With DFT (r2SCAN), we obtain for gadolinium yttrium oxide (GdYO4) (No. 8) a hole effective mass (harmonic mean over directions) of 1.335 m0 and a largest local spin magnetic moment μ_spin of 6.749 Bohr magnetons.
Calculations on B4P3As (No. 38) with GFN1-xTB (tight binding) yield a hole effective mass (harmonic mean over directions) of 0.226 m0, a G_VRH of 133.4 GPa, a Young's modulus E in the Hill approximation of 313.2 GPa, a polycrystalline Poisson's ratio ν (Hill average) of 0.173 and a Vickers hardness (empirical model) of 20.15 GPa.
Calculations on orthorhombic iron disilicide (at 2 GPa) with OFR2 yield a hole effective mass (harmonic mean over directions) of 0.261 m0. As measured, FeSi2 (Cmce) at ambient pressure has a hole mass of 0.9 m_e (multi-band fit to Udono's measured conductivity).
Calculations on Li10GeP2S12 (P42mc) with DFT (r2SCAN) yield a hole effective mass (harmonic mean over directions) of 2.675 m0.
Calculations on Na4LiI5 (R-3m) with DFT (r2SCAN) yield a hole effective mass (harmonic mean over directions) of 0.874 m0.
Calculations on In2SeS (No. 187) with rev-vdW-DF2 yield a hole effective mass (harmonic mean over directions) of 0.153 m0.
Calculations on C26H34N4 (No. 2) (at 3 GPa) with GAM (remark: doubtful) yield a hole effective mass (harmonic mean over directions) of 1.542 m0.
Calculations on tin cadmium mercury sulfide (SnCd2HgS4) (No. 121) with rMS-RPBEl yield a hole effective mass (harmonic mean over directions) of 1.121 m0 and a median of the energy distribution of optical transitions of 4.595 eV.
With DFT (PBEsol), we obtain for Ag2MgSiO4 (I-4) (at 6 GPa) a hole effective mass (harmonic mean over directions) of 2.258 m0.
With DFT (PBEsol), we obtain for fergusonite lutetium orthoniobate (uniaxially strained by +2% along [010], zero transverse strain) a hole effective mass (harmonic mean over directions) of 1.731 m0, a strain energy of 3.400 meV atom⁻¹ and an applied uniaxial stress (σ > 0 for tension) of 4.518 GPa.
Calculations on AuNCO (No. 148) with OFR2 (remark: doubtful) yield a hole effective mass (harmonic mean over directions) of 3.974 m0.
With rev-vdW-DF2, we obtain for magnesium metagermanate (No. 11) a hole effective mass (harmonic mean over directions) of 3.683 m0.
With DFT (PBEsol), we obtain for CsHgN3O6 (No. 146) (biaxial ε∥ = -3%, (0001) plane) (remark: doubtful) a hole effective mass (harmonic mean over directions) of 1.253 m0.
With SCAN, we obtain for C6H4S4 (P-1) (at 4.5 GPa) a hole effective mass (harmonic mean over directions) of 1.613 m0.
Calculations on Pb2Sn6Se7S (No. 8) (biaxial ε∥ = +2%, (010) plane) with mBJ yield a hole effective mass (harmonic mean over directions) of 0.273 m0.
With HLE17, we obtain for thallium ytterbium fluoride (TlYbF3) (No. 221) (remark: doubtful) a hole effective mass (harmonic mean over directions) of 1.566 m0.
With DFT (LDA), we obtain for zinc tin trioxide (No. 127) a hole effective mass (harmonic mean over directions) of 1.446 m0.
With DFT (PBEsol), we obtain for cesium gallium telluride (CsGaTe2) (No. 40) a hole effective mass (harmonic mean over directions) of 0.570 m0.
Calculations on TlIF6 (No. 166) with mBEEF yield a hole effective mass (harmonic mean over directions) of 4.337 m0.
Calculations on Mg2Ti2Ir2InAl (No. 115) (biaxial ε∥ = +1%, (001) plane) with DFT (r2SCAN) yield a hole effective mass (harmonic mean over directions) of 0.662 m0, a median of the energy distribution of optical transitions of 2.670 eV, a strain energy of 1.297 meV atom⁻¹ and an average in-plane stress (tensile positive) of 1.395 GPa.
With WC, we obtain for K5AgO2Po (No. 123) a hole effective mass (harmonic mean over directions) of 1.382 m0, a G_VRH of 11.61 GPa, a Young's modulus E in the Hill approximation of 30.27 GPa, an elastic modulus C11 of 46.13 GPa and an elastic modulus C12 of 10.58 GPa.
With r²SCAN+D3(BJ), we obtain for tungsten molybdenum selenide (W2MoSe6) (No. 187) (at 1.5 GPa) a hole effective mass (harmonic mean over directions) of 0.855 m0.
With r²SCAN+D3(BJ), we obtain for C7BrF4N (No. 33) (at 4 GPa) a hole effective mass (harmonic mean over directions) of 2.249 m0.
With DFT (r2SCAN), we obtain for Ga3B3P2Sb4 (No. 8) (remark: doubtful: the gap is so narrow that the bands may be inverted) a hole effective mass (harmonic mean over directions) of 0.166 m0.
Calculations on C10H10O4S2 (No. 2) (at 2 GPa) with SCAN yield a hole effective mass (harmonic mean over directions) of 1.359 m0.
With rVV10, we obtain for C2H4P4 (No. 9) a hole effective mass (harmonic mean over directions) of 0.905 m0.
Calculations on lithium cobalt fluoride (LiCoF4) (No. 65) with DFT (r2SCAN) (remark: not the ground state; doubtful) yield a hole effective mass (harmonic mean over directions) of 4.160 m0.
With HLE17, we obtain for CdSiN2 (No. 122) (biaxial ε∥ = -2.4%, (001) plane) a hole effective mass (harmonic mean over directions) of 1.230 m0.
Calculations on NaTlAu2I4 (I222) with GAM yield a hole effective mass (harmonic mean over directions) of 0.992 m0.
Calculations on wurtzite zinc telluride (biaxial ε∥ = +3%, (11-20) plane) with PBEsol+D3 yield a hole effective mass (harmonic mean over directions) of 0.214 m0, a strain energy of 14.16 meV atom⁻¹ and an average in-plane stress (tensile positive) of 2.648 GPa. In the lab, unstrained ZnTe (phase not stated) shows a hole mass of 0.6 m_e (300 K, zincblende and wurtzite not distinguished).
With rSCAN, we obtain for TlVF8 (Amm2) (-1% uniaxial strain along [001]) (remark: doubtful) a hole effective mass (harmonic mean over directions) of 0.899 m0.
With DFT (LDA), we obtain for In3GaSe3S (No. 8) (biaxially strained by +2% in the (100) plane, cell otherwise fixed) (remark: doubtful: the gap is so narrow that the bands may be inverted) a hole effective mass (harmonic mean over directions) of 0.124 m0.